Crystal; Space group; System; Functional; Volume [Å³ per atom]; measured
C; Fd-3m; at 9 GPa; LCBOP (force field); 6; C (Fd-3m) at ambient pressure: volume = 5.67 Å³/atom (293 K, diffraction)
L11 PtCu; R-3m; +1.5% uniaxial strain along [0001]; DFT (PBE); 14; -
In3Pt2; P-3m1, #164; -; SevenNet-0 (machine-learned potential); 21; -
HfSiC2; R3m, #160; -2.4% biaxial strain in the (0001) plane; DFT (PBEsol); 13; -
rock-salt NaF; Fm-3m; -; DFT (PBE); 13; volume = 12.49 Å³/atom (341 K, diffraction)
zinc-blende GaAs; F-43m; -4.5% biaxial strain in the (111) plane; bond-order (force field); 21; unstrained GaAs (F-43m): volume = 22.59 Å³/atom (diffraction)
AuRh2Sc3; P-3m1, #164; -; PET-OMAD-S (machine-learned potential); 17; -
ordered ZnS0.5Se0.5; P-4m2, #115; -3% biaxial strain in the (001) plane; r2SCAN+rVV10; 20; -
delafossite RhCuO2; R-3m, #166; +0.8% biaxial strain in the (0001) plane; r2SCAN meta-GGA; 12; unstrained RhCuO2 (R-3m): volume = 11.71 Å³/atom (diffraction)
rutile SnO2; P42/mnm; -0.5% biaxial strain in the (001) plane; rigid-ion Morse (force field); 12; unstrained SnO2 (P42/mnm): volume = 11.92 Å³/atom (diffraction)
zinc-blende cadmium telluride; -; -; r2SCAN meta-GGA; 35; volume = 34.01 Å³/atom (diffraction)
α-KHF2; I4/mcm; -; PET-OMAD-S (machine-learned potential); 13; volume = 13.68 Å³/atom (diffraction)